Computed values

Al3Cu (#187)
functional: MACE-MPA-0 (machine-learned potential)
volume: 15 Å³/atom

Ti2SnSr3O9 (#123)
functional: rigid-ion Morse (force field)
remark: without LO-TO splitting
highest zone-center phonon frequency: 785 cm-1

Al3CoTaTi (#38), (010) in-plane biaxial strain of +1.5%
functional: DFT-r2SCAN
volume: 15 Å³/atom

HgPNI2 (#38)
functional: HSE06@PBE
calculated band gap: 1.9 eV

hexagonal tungsten disilicide, (11-20) in-plane biaxial strain of +1%
functional: DFT-HSE06
calculated smallest direct gap: 1.086 eV

CuNbO3 (R-3c), at 6 GPa
functional: DFT (LDA)
volume: 10 Å³/atom
measured: CuNbO3 (C2/m) at ambient pressure: volume = 13.54 Å³/atom (diffraction)

NbSi4C3Ge2 (#156)
functional: DFT-PBEsol
lattice constant a: 3.025 Å
lattice constant c: 17.25 Å
density: 4.698 g/cm³
mean distance to the nearest neighbour: 2.081 Å
shortest distance from C to its first shell of neighbours: 1.844 Å
longest distance from C to its first shell of neighbours: 1.926 Å

TiSnPb2O6 (#123)
functional: DFT-HSE06
calculated band gap: 3.1 eV

Zr2GeSiO8 (#143), +0.75% [11-20] uniaxial strain
functional: DFT-PBEsol
mean electron effective mass: 0.80 m_e

Zn5Mg2S6Se (#160)
functional: DFT-PBE
volume: 21 Å³/atom

ZnPbTe2 (#187)
functional: PBE+D3(BJ)
lattice constant a: 4.329 Å
lattice constant c: 17.89 Å
density: 6.036 g/cm³
mean distance to the nearest neighbour: 2.788 Å
shortest distance from Zn to its first shell of neighbours: 2.563 Å
longest distance from Zn to its first shell of neighbours: 2.563 Å

wurtzite magnesium telluride, (0001) in-plane biaxial strain of -4.5%
functional: DFT-PBEsol
energy relative to the unstrained cell: 26.41 meV/atom
mean in-plane stress, positive in tension: -2.901 GPa

AlGaIn2O6 (#187), (0001) in-plane biaxial strain of -1%
functional: DFT-r2SCAN
remark: without LO-TO splitting
highest zone-center phonon frequency: 733 cm-1

Pd5CoFe2 (#123)
functional: PET-OMat-S (machine-learned potential)
elastic constant C44: 99.84 GPa

Ge6Si5C (#156)
functional: PET-MAD-S 1.6 (machine-learned potential)
elastic constant C44: 45.98 GPa
Poisson's ratio (Hill average): 0.247
Vickers hardness (empirical estimate): 7.890 GPa
longitudinal speed of sound in a polycrystal: 6.133 km/s
transverse speed of sound in a polycrystal: 3.556 km/s
elastic Debye temperature: 435.0 K

TiGe (#194), initial space group P63/mmc
functional: DFT-PBEsol
lattice constant a: 4.389 Å
lattice constant c: 5.003 Å
density: 4.796 g/cm³
mean distance to the nearest neighbour: 2.501 Å
shortest distance from Ti to another atom: 2.501 Å
measured: TiGe (orthorhombic, Pmm2): density = 5.86 g/cm³

Sn3Cu5 (#187)
functional: SevenNet-l3i5 (machine-learned potential)
remark: without LO-TO splitting
highest zone-center phonon frequency: 224 cm-1

CFTS (#42), +2.25% shear, axes [010] and [100]
functional: DFT-r2SCAN
calculated band gap: 0.2 eV
measured: unstrained Cu2FeSnS4 (I-42m): optical gap = 1.33 eV (powder, solvothermal spheres 0.4-0.6 um, approximate value)

ordered Ge0.25Si0.75 (#164)
functional: GFN1-xTB (tight binding)
volume: 23 Å³/atom

nickel monosilicide (#59), +2.4% [010] uniaxial strain
functional: DFT-PBE
longest distance from Si to its first shell of neighbours: 2.687 Å
mean transverse strain: -1.107 %

MoSTe (#160), pressure: 1 GPa
functional: PBE+D3(BJ)
hole mass (harmonic mean over directions): 0.792 m_e

Li16Nb2N8O (R-3), -0.8% biaxial strain in the (0001) plane
functional: PET-OMat-S (machine-learned potential)
energy relative to the unstrained cell: 0.623 meV/atom
mean in-plane stress, positive in tension: -1.285 GPa

TiKRbCl6 (#216), +0.5% [001] uniaxial strain
functional: DFT-PBEsol
volume: 26 Å³/atom

ordered Mg0.5Zn0.5O (#31), (001) in-plane biaxial strain of -0.5%
functional: DFT-PBEsol
static dielectric constant: 7

CuNaCl2 (#156)
functional: DFT-PBE
mean electron effective mass: 0.34 m_e

Y2TaNbO8 (C2)
functional: DFT-PBEsol
calculated smallest direct gap: 3.845 eV

NiCd3O4 (#107)
functional: rVV10
volume: 13 Å³/atom

AlInO3 (#221)
functional: DFT (LDA)
formation energy: -2.2 eV/atom

Ni2BaGeSi (#107)
functional: PET-OMat-S (machine-learned potential)
remark: without LO-TO splitting
highest zone-center phonon frequency: 350 cm-1

indium nitride
functional: DFT-PBE
volume: 16 Å³/atom
measured: volume = 15.39 Å³/atom (diffraction)

ZrSe3 (P21/m), +0.75% uniaxial strain along [100]
functional: r2SCAN+D3(BJ)
lattice constant a: 5.466 Å
lattice constant b: 3.756 Å
lattice constant c: 9.463 Å
density: 5.658 g/cm³
mean distance to the nearest neighbour: 2.539 Å
shortest distance from Se to its first shell of neighbours: 2.346 Å
measured: ZrSe3 (P21/m): a = 5.411, b = 3.749, c = 9.44 Å (on the paper's own axes)

Nb2SrBaO6 (#123)
functional: MACE-MPA-0 (machine-learned potential)
remark: without LO-TO splitting
highest zone-center phonon frequency: 557 cm-1